| Crystal | Space group | Theory | Remark | Result | experimental value |
|---|---|---|---|---|---|
| lutetium nickel borocarbide | I4/mmm | PBE | - | mean atomic volume 11 Å3/atom | - |
| CdI2-type magnesium iodide | - | HSE06, corrected for spin-orbit coupling | - | calculated E$_{gap}$ 4.2 eV | - |
| β-strontium cyanamide | R$\bar{3}$m | r²SCAN+D4 | - | cell length a 3.957 angstrom; c-axis length 15.090 angstrom | a = 3.973, c = 15.028 Å (293 K, diffraction) |
| Hf3Ge2 | P4/mbm | PET-OMATPES (a learned potential that was trained on r²SCAN), at its own relaxed structure and not DFT's | - | mean atomic volume 19 Å3/atom | - |
| calcite-type iron borate | R$\bar{3}$c | r²SCAN+U | the highest polar mode's | TO phonon frequency at Γ 1210 1/cm | - |
| scandium fluoride | Pm$\bar{3}$m | HSE06 | of the electrons alone, at long wavelengths | refractive index 1.42; double refraction 0.000 | refractive index 1.401 (at 589 nm) |
| melilite-type dicalcium magnesium disilicate | - | optB86b-vdW | - | mean atomic volume 13 Å3/atom | volume 12.81 Å³/atom (300 K, diffraction) |
| BaGd2CuO5 | Pnma | HSE06+D3 | - | calculated minimum direct band gap 3.76 eV | - |